Simulation summary

- infinite-layer LaNiO2: DFT-r2SCAN density 7.26 g/cm³, energy above competing phases 145 meV/atom, cohesive energy 6.02 eV/atom, states at Fermi level 0.10 per eV per atom
- CeSi (space group P4/mmm): DFT-r2SCAN volume 22.9 Å³/atom [experimental value: CeSi (Pnma): volume = 24.42 Å³/atom (diffraction)]
- Cs5AuSn4 (space group Cm): DFT-r2SCAN formation energy -0.37 eV/atom
- HgCdAsI (space group Pmma): r2SCAN+rVV10 magnetic moment 0.00 μB/atom